Computed values

PBE+D3(BJ) gives WTiMo2Te8 in Pm a DOS within ~0.4 eV of EF of 0.432 states/eV per atom.

Experiment gives C (graphene monolayer, P63/mmc) a work function of 4.63 eV (monolayer, ultraviolet photoelectron spectroscopy). LDA gives a sheet of graphite (C) in P63/mmc (2 layers) (remark: doubtful) an E_vac − EF of 4.51 eV.

PBE+U predicts that the point defect Nb_Mo in MoWO6 in P4mm (1 out of 4) has a theoretical maximum bandgap in the neighbourhood of the Fermi energy of 0.677 eV and a theoretical highest occupied to lowest unoccupied eigenvalue gap of 0.000 eV.

PBEsol gives a (001)-oriented film of ZnF2 (thickness ≈ 8 Å) a theoretical energy gap of 3.44 eV.

r²SCAN gives the (001) face of laurite (RuS2) (film 5.6 angstroms in thickness) a VBM depth below vacuum of 5.15 eV.

LDA predicts that a neutral Ni vacancy in CdNiO2 in R-3m (32-atom cell) (remark: doubtful: the moment doesn't fit the electron count, so bands are partly filled on this k-mesh) has a total spin moment per cell of 2.608 μB and a maximum atom-resolved spin moment of 1.386 μB.

r2SCAN+rVV10 gives a neutral S interstitial in PbCdSSe in R3m (28-atom cell) a theoretical maximum bandgap in the neighbourhood of the Fermi energy of 1.004 eV and a theoretical highest occupied to lowest unoccupied eigenvalue gap of 1.004 eV.

PBE gives the (100) face of Zn5S3Te2 in C2 (film 17.8 angstroms in thickness) a theoretical minimum direct energy gap of 1.263 eV.

LDA gives the (001) face of geversite (PtSb2) (film 6.5 angstroms in thickness) a VBM depth below vacuum of 4.85 eV.

HSE03 predicts that the (11-20) face of Pb5S2Se2Te in R-3m (film 8.6 angstroms in thickness) has a theoretical minimum direct energy gap of 1.536 eV.

When MgV2O6 (C2/m) is measured, a = 9.279, b = 3.502, c = 6.731 Å (powder, X-ray diffraction, on the paper's own axes). r²SCAN gives MgV2O6 in C2/m an a of 9.742 Å, a b-axis lattice constant of 3.449 Å, a unit-cell parameter c of 7.011 Å, a ρ of 3.164 g/cm3, a mean nearest-neighbor separation of 1.737 Å and a conventional unit cell angle β of 98.10 degrees.

PBEsol predicts that Be3ZnTe4 in R3m has an a of 4.050 Å and a unit-cell parameter c of 39.78 Å.

r²SCAN predicts that the (110) surface of ZrSiO4 in F-43m (11.7 Å film) has a VBM depth below vacuum of 5.66 eV.

r²SCAN predicts that Al7P2As5 in R3m has an a of 3.973 Å and a unit-cell parameter c of 68.20 Å.

HSE06@PBE predicts that the (010) face of TlGaAlP3 in Imm2 (film 4.0 angstroms in thickness) has a VBM depth below vacuum of 5.69 eV.

LDA gives the (11-20) face of Pb2SeTe in R-3m (film 4.5 angstroms in thickness) an electron affinity (EA) of 3.84 eV.